{"formula": "ScRh2NiB", "sg": "P4/mmm", "case": "(110) in-plane biaxial strain of -1.5%", "xc": "HSE06", "DOS within ~0.2 eV of E_F [states/eV per atom]": 0.037, "strain energy E_s [meV per atom]": 6.789, "mean in-plane stress σ_∥ (positive = tensile) [GPa]": -5.731}
{"formula": "PbCl2", "sg": "P21/m", "case": "under biaxial strain of +1.5% in the (100) plane, other dimensions fixed", "xc": "HSE06", "calculated E_gap [eV]": 4.37, "measured": "unstrained PbCl2 (orthorhombic, Pnma): band gap = 4.86 eV (5 K, from n=1 and n=2 excitons, assumed hydrogenic, exciton series)"}
{"formula": "HfFe2Pd9", "sg": "P-3m1", "xc": "rSCAN", "remark": "not the ground state; doubtful: it includes the strain energy of another functional's geometry", "energy of mixing ΔE_mix (reference states: FePd3 and HfPd3, both in space group Pm-3m) [meV per atom]": 9.060}
{"formula": "Sr2AsI", "sg": "R-3m", "case": "+1.5% uniaxial strain parallel to [1-100]", "xc": "evGW0@r²SCAN", "calculated E_gap [eV]": 2.66}
{"formula": "ordered Sn0.4Ge0.6S0.4Te0.6", "sg": "Cm", "case": "+1% strain along [100], no Poisson relaxation", "xc": "r²SCAN", "calculated E_gap [eV]": 0.54}
{"formula": "SrNiSi", "sg": "P4/nmm", "xc": "r²SCAN", "cell parameter a [Å]": 4.010, "c-axis lattice parameter [Å]": 8.834, "crystal density [g cm⁻³]": 4.077, "average nearest-neighbor distance ⟨d_NN⟩ [Å]": 2.591, "average distance from Sr to its 13 nearest neighbors [Å]": 3.521}
{"formula": "MnCdTe2", "sg": "P-4m2", "xc": "GGA-PBEsol", "cell volume per atom [Å^3/atom]": 32.1}
{"formula": "CaIn2SiGe", "sg": "C2/m", "xc": "r²SCAN", "remark": "without LO-TO splitting", "highest phonon wavenumber at q = 0 (without LO–TO splitting) [cm-1]": 293}
{"formula": "Al4Te3S", "sg": "Cm", "xc": "r²SCAN+D3(BJ)", "harmonic average of the effective mass of holes over crystal directions [m_e]": 0.488, "Γ-point frequency of the computational cell's topmost phonon branch [cm-1]": 453.4, "energy of mixing ΔE_mix (reference states: AlTe and AlS, both in space group P-3m1) [meV per atom]": 42.84}
{"formula": "Cu3AsTe4", "sg": "I-42m", "xc": "PET-OMat-S (machine-learned potential)", "remark": "metallic, and in good metals electrons carry most of the heat; the lattice part leaves out scattering by electrons, so may be too high", "lowest optical phonon frequency at Γ (imaginary shown as negative) [cm-1]": 51.32, "isotropic average of the lattice thermal conductivity tensor at room temperature [W/(m·K)]": 4.168, "κ_L (⊥ c, 300 K) [W/(m·K)]": 4.494, "c-axis lattice thermal conductivity at room temperature [W/(m·K)]": 3.517, "average κ_L at room temperature (isotopically pure) [W/(m·K)]": 4.226, "measured": "Cu3AsTe4 (phase not stated): thermal conductivity = 5.9 W/(m K) (300 K)"}
{"formula": "CdIn2Te2Se2", "sg": "C2", "xc": "GGA-PBEsol", "calculated E_gap [eV]": 0.65}
{"formula": "Si6GeCSn4", "sg": "C2", "case": "(001) in-plane biaxial strain of -1.2%", "xc": "GGA-PBEsol", "cell volume per atom [Å^3/atom]": 22.2}
{"formula": "ZnCd2HgSe4", "sg": "Cm", "xc": "GGA-PBEsol", "speed of sound (shear waves, polycrystal) [km s⁻¹]": 1.636, "θ_D from the mean sound velocity [K]": 183.3}
{"formula": "Zr2Cu3Si", "sg": "R-3m", "xc": "GGA-PBEsol", "speed of sound (shear waves, polycrystal) [km s⁻¹]": 3.148, "θ_D from the mean sound velocity [K]": 427.5}
{"formula": "AgCuIn", "sg": "I4mm", "xc": "r²SCAN", "cell volume per atom [Å^3/atom]": 16.8}
{"formula": "WAs2", "sg": "C2/m", "case": "(010) in-plane biaxial strain of +1.2%", "xc": "r²SCAN", "cell volume per atom [Å^3/atom]": 17.3}
{"formula": "Sn2PbSi", "sg": "I-42d", "xc": "PET-OMat-S (machine-learned potential)", "cell volume per atom [Å^3/atom]": 33.5}
{"formula": "Si", "sg": "Ia-3", "case": "+3% uniaxial strain parallel to [001]", "xc": "SG4", "remark": "doubtful: differences from other cells or methods may come from unequal k-meshes, smearings or other settings", "lowest optical phonon frequency at Γ (imaginary shown as negative) [cm-1]": 140.9}
{"formula": "Ca3MgC6", "sg": "Pm", "xc": "r²SCAN", "E_f [eV atom⁻¹]": -0.22}
{"formula": "2H-SiC", "sg": "P63mc", "case": "(11-20) in-plane biaxial strain of +2.4%", "xc": "WC", "cell volume per atom [Å^3/atom]": 11.0, "measured": "unstrained SiC (P63mc): volume = 10.34 Å³/atom (diffraction)"}
{"formula": "Ga3BSb4", "sg": "P-4m2", "xc": "optB88-vdW", "cell volume per atom [Å^3/atom]": 27.3}
{"formula": "Cs2PbBr4", "sg": "C2/m", "case": "(010) in-plane biaxial strain of +1%", "xc": "HSE06", "calculated E_gap [eV]": 3.78}
{"formula": "TiMoN2", "sg": "Pnnm", "xc": "HSE06", "calculated E_gap [eV]": 0.00}
{"formula": "WRuCo2", "sg": "I-4m2", "xc": "PET-OMat-S (machine-learned potential)", "Hill shear modulus [GPa]": 126.5, "Hill Young's modulus E_H [GPa]": 323.6, "C11 [GPa]": 348.0, "C12 [GPa]": 178.7, "C13 [GPa]": 194.8, "C33 [GPa]": 366.5}